We ran DFT-PBE on ErTaP2Cl2 (R-3m) (under an applied pressure of 6 GPa) and found that its net magnetization is 0.4 μ_B/atom. We ran PET-OMAD-S (machine-learned potential) on Ta2NbSi3C6 (P3m1) and found that its bulk modulus K is 203 GPa. We ran DFT (LDA) on Sc2Ge2Te5 (P-3m1) ((11-20) plane strained biaxially by -1%) and found that its average electron effective mass is 0.40 mₑ. We ran HSE06@PBE on C-type lanthanum(III) oxide ((111) plane strained biaxially by +2.4%) and found that its theoretical direct band gap is 5.248 eV. In experiments on La2O3 (C-form, Ia-3), the optical gap is 5.6 eV (film, onset of strong absorption, UV absorption edge). We ran revPBE+D3(BJ) on SrHgPBr (Pmm2) (under uniaxial strain of +1% in the [010] direction) and found that its V/N is 29 Å³ per atom. When Cr4TiCN4 (P3m1) is calculated with DFT (r2SCAN), the electronic DOS in a window of about ±0.2 eV centered on the Fermi energy is 0.426 states/eV per atom, the spin polarization near EF is 17.51 % and the largest atomic spin magnetic moment is 0.979 μB. When monoclinic tungstic oxide (P2_1/c) (under uniaxial strain of +1% in the [010] direction) is calculated with PET-MAD-S 1.6 (machine-learned potential) (remark: doubtful), the V/N is 14 Å³ per atom. As measured, unstrained WO3 (P21/c) has a volume of 13.22 Å³/atom (diffraction). We ran DFT-PBEsol on CHfSiO6 (P1) ((100) plane strained biaxially by +3%) and found that its V/N is 12 Å³ per atom. When FeCoPtNi (Pmmm) is calculated with DFT-PBEsol, the V/N is 12 Å³ per atom. We ran DFT-PBEsol on ordered Zr0.5Ti0.5Si0.5Ge0.5 (Pmmm) and found that its formation enthalpy is -0.6 eV atom⁻¹. We ran DFT-PBEsol on MnFe2 (C2/m) and found that its formation enthalpy is 0.0 eV atom⁻¹. We ran LDA (VWN) on L21 Co2MnGe and found that its net magnetization is 1.3 μ_B/atom. In experiments on it, the saturation moment per atom is 1.25 μB (polycrystal, 4.2 K, magnetisation at 70 kOe). We ran HSE06@PBE on BaPbZr2O6 (Cm) ((100) plane strained biaxially by -2.25%) and found that its theoretical direct band gap is 5.380 eV. We ran PET-OMat-S (machine-learned potential) on ordered AgCl0.8Br0.2 (I4/mmm) and found that its Voigt–Reuss–Hill shear modulus is 7.98 GPa, its E_Hill is 22.48 GPa, its elastic constant C11 is 50.18 GPa, its elastic constant C12 is 34.43 GPa, its elastic constant C13 is 36.25 GPa and its elastic constant C33 is 55.22 GPa. When titanium monoboride (TiB) (Pnma) ((001) plane strained biaxially by +1%) is calculated with PET-OMat-S (machine-learned potential), the V/N is 11 Å³ per atom. In experiments on unstrained TiB (Pnma), the volume is 10.67 Å³/atom (diffraction). We ran DFT-PBEsol on a sheet of MnSb2F12 and found that its net magnetization is 0.3 μ_B/atom. When Sc2InN3 (Immm) is calculated with DFT (LDA) (remark: without LO-TO splitting), the ω_max(Γ) is 562 cm-1. When Ta3NbP4 (Pmm2) is calculated with PET-OMat-S (machine-learned potential) (remark: without LO-TO splitting), the ω_max(Γ) is 411 cm-1. We ran rigid-ion Morse (force field) on strontium titanium oxide (SrTiO3) (P4mm) ((001) plane strained biaxially by +0.8%) (remark: without LO-TO splitting) and found that its ω_max(Γ) is 692 cm-1. Experiment gives unstrained SrTiO3 (cubic perovskite, Pm-3m) a highest zone-centre phonon of 544 cm⁻¹ (single crystal, 300 K, infrared ellipsometry). We ran DFT-PBE on CoFe (P-6m2) (-1.5% biaxial (0001) strain at constant perpendicular cell length) and found that its net magnetization is 2.0 μ_B/atom. As measured, unstrained CoFe (CuZn type, Pm-3m) has a saturation moment per atom of 2.35 μB (0 K, ordered state). We ran PBE+D3 on In2GaP2As (Imm2) ((001) plane strained biaxially by -0.75%) and found that its V/N is 25 Å³ per atom. We ran DFT-PBEsol on SrCdVO4 (I4mm) and found that its electronic DOS in a window of about ±0.2 eV centered on the Fermi energy is 0.355 states/eV per atom, its spin polarization near EF is 78.85 % and its largest atomic spin magnetic moment is 0.760 μB. When α-manganese(II) telluride (P6_3/mmc) (using the CrTe cell parameters) is calculated with DFT (LDA), the theoretical E_gap is 0.0 eV. In the lab, unstrained MnTe (NiAs type, P63/mmc) shows a band gap of 1.3 eV (bulk crystal). When Na2TaNbO6 (P4/mmm) is calculated with DFT-PBEsol, the formation enthalpy is -2.6 eV atom⁻¹. When In2B3Sb5 (Fmm2) (under an applied pressure of 0.5 GPa) is calculated with rev-vdW-DF2, the V/N is 24 Å³ per atom. We ran DFT-PBEsol on TiTaAlC (P6_3mc) and found that its density ρ is 8.027 g cm⁻³ and its mean NN distance is 2.300 Å. We ran DFT-PBE on LaLuSi2O7 (C2) (shear strain of +4.5% between the [100] and [010] directions) (remark: doubtful) and found that its orientationally averaged effective hole mass (harmonic average) is 1.964 mₑ. When GaIn5N6 (P3m1) is calculated with DFT-PBEsol, the density ρ is 6.798 g cm⁻³, the mean NN distance is 2.100 Å, the a-axis lattice constant is 3.479 Å, the c-axis length is 16.96 Å and the ⟨d⟩ from the In site to its 4 NNs is 2.145 Å. When SiSn (P63mc) is calculated with DFT (r2SCAN), the theoretical E_gap is 0.5 eV. When TaNbC (P3m1) (P3m1-ordered, unlike-pair fraction 30%) is calculated with DFT-PBE, the V/N is 14 Å³ per atom. We ran DFT-PBE on β-tin(IV) nitride (P6_3/m) ((0001) plane strained biaxially by -3%) and found that its theoretical direct band gap is 0.165 eV. Measurements on unstrained Sn3N4 (γ, spinel, Fd-3m) find a band gap of 1.55 eV. When TiNiAl2 (Fm-3m) is calculated with MACE-MPA-0 (machine-learned potential) (remark: without LO-TO splitting), the ω_max(Γ) is 333 cm-1.